Crystal	Space group	Case	observed	Functional	Bulk modulus B_0 [GPa]
HfGeO4	I-4m2	-	HfGeO4 (I41/a): bulk modulus 242 GPa (high-pressure angle-dispersive powder X-ray diffraction)	AM05	189
TaOTe	Cmmm	-	-	GGA-PBE	132
TaWCN	P3m1	-	-	SevenNet-0 (machine-learned potential)	306
SrSeS	Cc	-	-	LDA	48
Ag2SiO3	Pmmn	-	-	GGA-PBEsol	115
HfTiC2	P4/mmm	-	-	GGA-PBEsol	255
CdI2-type HfSe2	-	-	-	PET-MAD-S 1.6+D3(BJ) (machine-learned potential)	41
AlIn3N4	Pm-3m	on the lattice of ScIn3N4	-	GGA-PBE	136